Simulation summary

| Formula | Space group | System | Method | Remark | Result | experiment |
|---|---|---|---|---|---|---|
| MgHgZnS3 | P3m1 | - | PET-OMAD-S+D3(BJ) (machine-learned potential) | - | lowest optical phonon at the zone centre (negative if imaginary) 34.42 cm⁻¹; mean lattice thermal conductivity at 300 K 1.715 W/(m K); lattice thermal conductivity across the c axis at 300 K 2.351 W/(m K); lattice thermal conductivity along the c axis at 300 K 0.442 W/(m K); mean lattice thermal conductivity at 300 K with a single isotope of each element 1.749 W/(m K) | - |
| Sn2Pb3Se6 | C2 | on the lattice of Sn2Ge3Se6 | DFT-r2SCAN | - | lowest optical phonon at the zone centre (negative if imaginary) 43.09 cm⁻¹ | - |
| scandium yttrium gallium nitride ScY3Ga2N6 | P3m1, No. 156 | - | MACE-MPA-0+D3(BJ) (machine-learned potential) | - | lowest optical phonon at the zone centre (negative if imaginary) 58.70 cm⁻¹ | - |
| diindium trisulfide (In2S3) | R-3c, No. 167 | 4 GPa | PET-MAD-S 1.6 (machine-learned potential) | - | lowest optical phonon at the zone centre (negative if imaginary) 66.33 cm⁻¹ | - |
| spinel trigermanium tetranitride | - | - | DFT-PBEsol | - | lowest optical phonon at the zone centre (negative if imaginary) 149.0 cm⁻¹; mean electronic relative permittivity 6.931; long-wavelength refractive index (mean over directions) 2.633; birefringence (extraordinary less ordinary index) 0.000 | refractive index 2.4 (Brillouin scattering combined with laser ultrasonics) |
| intermetallic CaLaYZn | I4/mmm, No. 139 | - | PET-OMat-S (machine-learned potential) | - | lowest optical phonon at the zone centre (negative if imaginary) 57.72 cm⁻¹ | - |
| wolfram (W) | Pm-3n, No. 223 | -1.2% (110) biaxial strain | DFT-PBEsol | - | lowest optical phonon at the zone centre (negative if imaginary) 100.7 cm⁻¹ | - |
| NaCO3 | R-3c, No. 167 | - | DFT-HSE06 | - | lowest optical phonon at the zone centre (negative if imaginary) 96.74 cm⁻¹ | - |
| WTaGeSi3 | Amm2, No. 38 | - | PET-MAD-S 1.6 (machine-learned potential) | - | lowest optical phonon at the zone centre (negative if imaginary) 151.6 cm⁻¹ | - |
| niobium aluminum nitride Nb2AlN | R-3m, No. 166 | - | SevenNet-0 (machine-learned potential) | doubtful: it relaxed to a cell whose proportions differ from the given one's by over 8% | lowest optical phonon at the zone centre (negative if imaginary) 130.8 cm⁻¹ | - |
| MgGe2S2Se | Immm, No. 71 | - | PET-OMat-S (machine-learned potential) | - | lowest optical phonon at the zone centre (negative if imaginary) -126.2 cm⁻¹ | - |
| chalcopyrite CdSiAs2 | I-42d | +3% shear strain between [110] and [001] | DFT-r2SCAN | - | lowest optical phonon at the zone centre (negative if imaginary) 50.93 cm⁻¹ | - |
| 1T-hafnium(IV) sulfide | P-3m1, No. 164 | +2.4% [1-100] uniaxial strain | rev-vdW-DF2 | - | lowest optical phonon at the zone centre (negative if imaginary) 141.1 cm⁻¹; mean lattice thermal conductivity at 300 K 11.24 W/(m K); lattice thermal conductivity across the c axis at 300 K 15.27 W/(m K); lattice thermal conductivity along the c axis at 300 K 3.187 W/(m K); mean lattice thermal conductivity at 300 K with a single isotope of each element 11.31 W/(m K) | - |
| wurtzite BeTe | P63mc | at 2 GPa | DFT-r2SCAN | - | lowest optical phonon at the zone centre (negative if imaginary) 69.13 cm⁻¹; mean lattice thermal conductivity at 300 K 72.70 W/(m K); lattice thermal conductivity across the c axis at 300 K 73.73 W/(m K); lattice thermal conductivity along the c axis at 300 K 70.63 W/(m K); mean lattice thermal conductivity at 300 K with a single isotope of each element 148.3 W/(m K) | - |
| Ga3AsSb2 | Pmm2, No. 25 | - | DFT-r2SCAN | - | lowest optical phonon at the zone centre (negative if imaginary) 47.57 cm⁻¹; mean lattice thermal conductivity at 300 K 19.87 W/(m K); mean lattice thermal conductivity at 300 K with a single isotope of each element 20.22 W/(m K) | - |
| TaZn2Sb | I-4m2 | - | DFT-PBEsol | - | lowest optical phonon at the zone centre (negative if imaginary) 108.8 cm⁻¹; resistivity from phonons at 300 K (in the basal plane) 25.48 μΩ cm; resistivity from phonons at 300 K (along c) 48.41 μΩ cm; electron-phonon coupling constant λ 0.201; electrons' mean free path at 300 K 15.26 nm | - |
| Hf4S3Se3Te2 | P3m1 | - | rVV10 | - | lowest optical phonon at the zone centre (negative if imaginary) 11.46 cm⁻¹ | - |
| K2GeBr4 | C2/m, No. 12 | - | DFT-HSE06 | - | lowest optical phonon at the zone centre (negative if imaginary) -67.34 cm⁻¹ | - |
| intermetallic Ti6PtSn2 | P-62m, No. 189 | - | MACE-MPA-0 (machine-learned potential) | - | lowest optical phonon at the zone centre (negative if imaginary) 76.58 cm⁻¹ | - |
| TiMoSe2Te2 | P-6m2, No. 187 | - | r2SCAN+rVV10 | - | lowest optical phonon at the zone centre (negative if imaginary) 21.80 cm⁻¹ | - |
| Sn5Ge2Si3 | R3m, No. 160 | 3 GPa | DFT-PBEsol | - | lowest optical phonon at the zone centre (negative if imaginary) 24.11 cm⁻¹ | - |
| MgZn3S3Te | Pmn2_1, No. 31 | - | r2SCAN+D4 | - | lowest optical phonon at the zone centre (negative if imaginary) 55.32 cm⁻¹; mean electronic relative permittivity 5.513; long-wavelength refractive index (mean over directions) 2.348 | - |
| NbSTe | P3m1, No. 156 | at the lattice parameters of VSTe | rVV10 | - | lowest optical phonon at the zone centre (negative if imaginary) 26.10 cm⁻¹ | - |
| CrPt2 | Immm | - | PET-OMat-S (machine-learned potential) | not the ground state | lowest optical phonon at the zone centre (negative if imaginary) 97.41 cm⁻¹ | - |
| sodium beryllium arsenide NaBeAs | P-6m2, No. 187 | at the lattice parameters of NaBeP | PET-OMAD-S (machine-learned potential) | - | lowest optical phonon at the zone centre (negative if imaginary) 146.2 cm⁻¹ | - |
| intermetallic Sr2CdIn3 | Cm, No. 8 | - | PET-OMat-S (machine-learned potential) | - | lowest optical phonon at the zone centre (negative if imaginary) 50.53 cm⁻¹ | - |
| ZnCdSn2P3As | P1, No. 1 | - | DFT-r2SCAN | - | lowest optical phonon at the zone centre (negative if imaginary) 65.70 cm⁻¹ | - |
| Al4NP3 | R3m, No. 160 | - | GFN1-xTB (tight binding) | - | lowest optical phonon at the zone centre (negative if imaginary) 71.36 cm⁻¹ | - |
| intermetallic HfZrMoRh | P4mm, No. 99 | - | DFT-PBEsol | - | lowest optical phonon at the zone centre (negative if imaginary) 95.25 cm⁻¹ | - |
| intermetallic Ta5Sn | Cmmm, No. 65 | - | DFT-PBEsol | - | lowest optical phonon at the zone centre (negative if imaginary) 65.51 cm⁻¹; electron-phonon coupling constant λ 0.467; electrons' mean free path at 300 K 4.447 nm | - |
| Mg6SnO8 | Fm-3m | - | DFT-PBEsol | - | lowest optical phonon at the zone centre (negative if imaginary) 174.7 cm⁻¹; mean electronic relative permittivity 3.337; long-wavelength refractive index (mean over directions) 1.827; birefringence (extraordinary less ordinary index) 0.000 | - |
| cadmium copper zinc oxide Cd3Cu2ZnO6 | C2, No. 5 | - | MACE-MPA-0 (machine-learned potential) | - | lowest optical phonon at the zone centre (negative if imaginary) 31.45 cm⁻¹ | - |